Simulation summary

## Sn2Cd2P3Sb (space group C2), biaxially strained by +1.5% in the (010) plane
DFT-HSE06 results
theoretical E_g (direct): 0.682 eV

## BaAg2GeCl6 (space group R3)
DFT-HSE06 results
theoretical E_g (direct): 4.321 eV

## yttrium niobate (YNbO4) (space group I41/amd)
DFT-HSE06 results
theoretical E_g (direct): 5.687 eV
lab value: YNbO4 (monoclinic fergusonite, C2/c): band gap 4.55 eV (powder, UV-vis diffuse reflectance)

## Al7PAs6 (space group R3m)
DFT-r2SCAN results
theoretical E_g (direct): 2.547 eV

## Bi2SrS6 (space group P-31m), ε = +2% along [1-100], all other strain components zero
DFT-HSE06 results
theoretical E_g (direct): 0.760 eV
strain energy per atom: 2.433 meV atom⁻¹
uniaxial normal stress (compression negative): 1.410 GPa

## indium monoxide (InO) (space group I4/mmm), biaxially strained by +1% in the (001) plane
r2SCANh results
theoretical E_g (direct): 1.483 eV

## Cl (space group P21/c), at 3 GPa
HSE12s results
theoretical E_g (direct): 3.742 eV

## GaBNP (space group P3m1), at 2 GPa
r2SCAN+D3(BJ) results
theoretical E_g (direct): 0.811 eV

## wurtzite SiGe (space group P63mc)
rSCAN results
theoretical E_g (direct): 0.760 eV

## Ca3WO6 (space group C2/m), -1.5% uniaxial strain along [100]
DFT-HSE06 results
theoretical E_g (direct): 4.647 eV

## Mg2CaH6 (space group P4/mmm), ε_biax = +2.4% in the (110) plane, all other strains zero
DD-RSH-CAM results
theoretical E_g (direct): 4.641 eV

## Al2Ga5As4Sb3 (space group R3m), biaxially strained by -1.5% in the (10-10) plane
HISS results
theoretical E_g (direct): 0.594 eV
strain energy per atom: 5.469 meV atom⁻¹
mean in-plane normal stress in the tension-positive convention: -2.373 GPa

## Na3H2F (space group Immm), at 1.5 GPa
HSEsol+SOC results
theoretical E_g (direct): 6.270 eV

## indium(III) sulfide (In2S3) (space group R-3c)
r2SCANh results
theoretical E_g (direct): 1.858 eV
lab value: In2S3 (β, tetragonal, spinel type, I41/amd): smallest direct gap 2.03 eV

## HfSnO4 (space group Cmmm)
DFT-HSE06 results
theoretical E_g (direct): 4.119 eV

## In4SnS7 (space group P-3m1)
mTASK results
theoretical E_g (direct): 1.897 eV

## wakefieldite (yttrium orthovanadate), biaxially strained by -3% in the (001) plane
WC results
theoretical E_g (direct): 2.866 eV
lab value: unstrained YVO4 (zircon, I41/amd): band gap 3.8 eV (single crystal, optical absorption and reflectance)

## AlGaSc2N4 (space group C2/m), at 2 GPa
DFT-HSE06 results
theoretical E_g (direct): 2.801 eV

## NaAuCdSiS2Se2 (space group P1), on the lattice of NaAgCdSiS2Se2
HISS results
theoretical E_g (direct): 3.034 eV

## rock-salt magnesium selenide, uniaxial strain ∥ [111]: -0.75%
DFT-HSE06 results
theoretical E_g (direct): 3.530 eV
lab value: unstrained MgSe (zinc blende, F-43m): band gap 4.05 eV (300 K)

## SnPb3S4 (space group Amm2)
rVV10 results
theoretical E_g (direct): 0.905 eV

## AlGa2BP4 (space group P-42m)
TASK results
theoretical E_g (direct): 1.722 eV

## RbGaSbH (space group P3m1)
HSEsol results
theoretical E_g (direct): 1.279 eV

## In5P2AsSb2 (space group I-4m2)
SCAN0 results
theoretical E_g (direct): 0.983 eV